Calculated properties

According to HSE06, HfZr2Pt2NiAl3 (space group Imm2) (remark: doubtful: it includes the strain energy of another functional's geometry) has an energy relative to the ordered Amm2 structure of -10.29 meV per atom. According to r2SCAN, IrTi (space group Pm-3m, #221) has an atomic volume of 15.0 A^3/atom. As measured, IrTi (P4/mmm) has a volume of 14.74 Å³/atom (diffraction). At the MACE-MPA-0 (machine-learned potential) level, Cd5Ir2Ba (space group Immm, #71) shows a lowest zone-center optical phonon frequency (negative if imaginary) of 41.97 cm^-1. According to SevenNet-0 (machine-learned potential), Pd8Ag3 (space group C2/m) has a heat of formation of -0.01 eV atom⁻¹. According to PBEsol+DMFT, FeNi4Zn3 (space group P4/mmm) (+2% biaxial strain in the (001) plane) has a maximum long-time d-shell magnetic moment in the paramagnetic phase of 2.380 μ_B and a largest instantaneous d-shell moment m_inst of 2.659 μ_B. At the r2SCAN level, Ru3NbO8 (space group C2/m, #12) shows a density of states N(E) averaged over approximately E_F ± 0.4 eV of 0.655 states/eV per atom. According to PBEsol, HfCaNa2Te4 (space group P2/m, #10) (+2% (010) biaxial strain, out-of-plane dimension fixed) has a ΔE vs. the undeformed cell of 5.040 meV per atom and an average in-plane stress (tensile positive) of 1.298 GPa. According to rVV10, Re3Se2Te4 (space group P-6m2) has a heat of formation of 0.21 eV atom⁻¹. At the PBEsol level, NaPbCoH6 (space group Cm) (remark: doubtful) shows a CBM effective mass of 0.75 m0. At the PBEsol level, MnAl12 (space group Im-3) (at 20 GPa) shows an atomic volume of 13.5 A^3/atom. According to r2SCAN, Mg2BaSi2O7 (space group C2/c, #15) (under uniaxial strain of +2% in the [100] direction) has a longest Mg–X distance (X = first-shell neighbor) of 2.220 Å and an average strain perpendicular to the loading direction of -0.393 %. According to PBEsol, Sn2Zn2Rb3Cs (space group Pm, #6) has a unit-cell parameter a of 6.871 Å, a b-axis lattice constant of 6.677 Å, a length of lattice vector c of 7.184 Å, a D_calc of 4.030 g/cm³, a mean nearest-neighbour (NN) spacing of 3.187 Å and a ∠(a, c) of the conventional cell of 108.7 degrees. According to r2SCAN, Y9In3O2 (space group P-3m1) (+3.6% shear strain between [11-20] and [1-100]) has a mean nearest-neighbour (NN) spacing of 2.600 Å, a shortest Y–X distance (X in the first shell) of 2.348 Å and a longest Y–X distance (X = first-shell neighbor) of 2.440 Å. According to PBEsol, Al3B2As5 (space group Imm2) (on the lattice of Ga3B2As5) has a CBM effective mass of 0.30 m0. According to r2SCAN, ZnCdMg2Te4 (space group Cm, #8) has a directionally averaged hole effective mass (harmonic mean) of 0.326 m0. According to PBEsol, Ga4Zn3PtSr2 (space group P-4m2, #115) has a B_0 of 67 GPa. At the rSCAN level, Ti4Pb3SrO12 (space group Amm2, #38) (remark: doubtful: it includes the strain energy of another functional's geometry) shows a heat of formation of -2.82 eV atom⁻¹. According to BEEF-vdW, PdPt3Se8 (space group R-3m, #166) has an atomic volume of 25.3 A^3/atom. At the HSE06 level, PtCr2B2 (space group Immm, #71) (in the Cr2NiB2 lattice) shows a calculated electronic band gap of 0.00 eV. At the r2SCAN level, Ga2Pd4Mg3 (space group P-3m1, #164) (+2.4% biaxial strain parallel to (0001)) shows a unit-cell parameter a of 4.481 Å, a length of lattice vector c of 8.227 Å, a D_calc of 7.405 g/cm³, a mean nearest-neighbour (NN) spacing of 2.638 Å, a shortest Mg–X distance (X in the first shell) of 2.639 Å and a longest Mg–X distance (X = first-shell neighbor) of 3.306 Å. At the HSE06 level, ZrNbSi2Bi2 (space group P4mm) (-2.4% uniaxial strain along [001]) (remark: doubtful) shows a density of states N(E) averaged over approximately E_F ± 0.2 eV of 0.245 states/eV per atom. According to HSE06, Nb3SnS5Se3 (space group P3m1) (at 1.5 GPa) has a density of states N(E) averaged over approximately E_F ± 0.4 eV of 0.381 states/eV per atom. According to RPA@PBEsol, Be5Fe (space group F-43m) (spins ferromagnetic) (remark: doubtful: it includes the strain energy of another functional's geometry) has a heat of formation of -0.07 eV atom⁻¹. At the HSE06 level, Co2RuGeSi2 (space group Amm2, #38) shows a calculated electronic band gap of 0.00 eV. At the LDA level, Rh2Nb (space group Fd-3m, #227) (in the NbCo2 lattice) shows a density of states N(E) averaged over approximately E_F ± 0.2 eV of 1.098 states/eV per atom. According to LDA, Cd2GaFe3 (space group P4/mmm, #123) (in the Fe3GaAl2 lattice) (remark: doubtful) has a density of states N(E) averaged over approximately E_F ± 0.2 eV of 0.872 states/eV per atom, a spin polarization near the Fermi level of -62.81 %, a MCA energy (positive for easy-axis anisotropy) of 0.034 meV per atom and an E_MCA/V (easy axis positive) of 0.489 MJ/m³. According to LDA, C2H4N2Se2 (space group P21/c) (at 0.5 GPa) has a calculated electronic band gap of 1.62 eV. According to PET-OMat-S (machine-learned potential), Ge5Se4Te (space group Immm) (remark: without LO-TO splitting) has a maximum zone-center phonon frequency (no LO-TO splitting) of 163 cm^-1. According to PBEsol, Al4Ga2Sb3As3 (space group Cm, #8) has an atomic volume of 26.0 A^3/atom. According to PBEsol, CrMo2TiN4 (space group P3m1, #156) has an atomic volume of 9.2 A^3/atom. At the HLE17 level, a 2D form of indium(III) bromide (InBr3) shows an electron affinity of 5.65 eV. According to HSE06, Cu2B2SSe3 (space group C2, #5) (ordered C2 structure with 42% unlike-atom pairs) has an energy relative to the C2 ordering with 50% unlike pairs of 6.232 meV per atom.